Computed values

- NbWC2 [Pmm2], on the lattice of WMoC2: HSE06 (remark: without LO-TO splitting) maximum zone-center phonon frequency (no LO-TO splitting) 708 1/cm
- SrLiZn [P4/nmm]: MS1 (remark: doubtful: it includes the strain energy of another functional's geometry) formation energy -0.10 eV/atom
- GaMo4Ge [P4/mmm]: PBEsol formation energy -0.08 eV/atom
- NbTa2Si6 [C222]: HSE06 calculated energy band gap 0.00 eV
- Pt3S2Se2Te2 [P3m1]: r2SCAN+D3(BJ) DOS near E_F (about ±0.2 eV) 0.349 states/eV per atom
- Al2BP3 [P3m1], -1.5% biaxial strain in the (0001) plane: vdW-DF-cx strain energy E_s 4.980 meV atom⁻¹, mean in-plane stress σ_∥ (positive = tensile) -3.053 GPa
- InBiSb2Te6 [Imm2]: PET-OMAD-S (machine-learned potential) volume per atom 31.0 Å3/atom
- AlNbTiN [P-6m2]: LDA DOS near E_F (about ±0.2 eV) 0.458 states/eV per atom
- Cs2BiSbN2 [Cm]: HSEsol DOS near E_F (about ±0.4 eV) 0.464 states/eV per atom, mixing enthalpy with respect to C2/m CsBiN and C2/m CsSbN -0.587 meV atom⁻¹
- beta-Si3N4 [P6_3/m], +1.5% biaxial strain in the (0001) plane, other dimensions held: HSE06+BSE E_B of the lowest-lying direct exciton 0.426 eV, refractive index at 589 nm including excitonic effects 2.066; vs expt.: unstrained Si3N4 (β, P63/m): refractive index 2.02 (single crystal, at 589 nm, in the basal plane, immersion); unstrained Si3N4 (γ, spinel, Fd-3m): exciton binding energy 0.65 eV (approximate)
- Y2Sc2AlN5 [R3m], -1% uniaxial strain along [1-100]: PBEsol strain energy E_s 1.109 meV atom⁻¹, uniaxial stress σ (positive in tension) -3.032 GPa
- PdCs2Se2 [Immm]: PBEsol (remark: doubtful) static k value 10.3
- GaAlIr4Zr2Y2 [C222]: WC (remark: doubtful: it includes the strain energy of another functional's geometry) mixing enthalpy with respect to I-4m2 YZrIr2Al and I-4m2 YZrIr2Ga 0.685 meV atom⁻¹
- AlMg2AgS4 [I-42m]: r2SCAN+D4 electron band mass 0.26 m_0
- AuCu [P-3m1]: r2SCAN+SOC volume per atom 14.8 Å3/atom; vs expt.: AuCu (P4/mmm): volume 14.39 Å³/atom (diffraction)
- Ga2CuPd [Fm-3m]: LDA formation energy -0.32 eV/atom